We ran revTPSS on Nb4Ru8Li3In (Pm-3m) (remark: doubtful: it includes the strain energy of another functional's geometry) and found that its energy of formation is 0.0 eV per atom.
We ran DD-r2SCANH on Se substituting for S (site 2 of 3) in Sr2SiS4 (P21/m) (1 in 16) and found that its calculated widest gap near the Fermi level is 4.702 eV and its calculated gap between filled and empty levels is 4.702 eV. When Sr2SiS4 (P21/m) is measured, the optical gap is 4.35 eV (roughly, the onset of absorption, at an unstated temperature, by diffuse reflectance, on a powder).
We ran HISS on the (001) surface of VNbO4 (I41/a) (10.1 Å film) (remark: doubtful: it includes the strain energy of another functional's geometry) and found that its surface energy is 0.3 J/m².
We ran MACE-MPA-0 (machine-learned potential) on Mn substituting for Ta (site 2 of 2) in TaZn3 (P63/mmc) (1 in 12) and found that its substitution energy is 0.3 eV.
When Hf10NiPd (C2/m) is calculated with r2SCAN meta-GGA, the volume is 20 Å³ per atom.
We ran MACE-MPA-0 (machine-learned potential) on the (11-20) ordered In0.5Ga0.5As0.5Sb0.5 surface (P3m1) (8.6 Å film) and found that its surface energy is 0.4 J/m².
We ran DFT-LDA on GeSbTe3 (Cm) and found that its density of states within about 0.4 eV of the Fermi level is 0.533 states/eV per atom.
We ran BEEF-vdW on Co_Mn (site 2 of 2) in CaMn2SnO6 (R3) (1 in 8) (remark: doubtful: it includes the strain energy of another functional's geometry) and found that its substitution energy is 1.9 eV.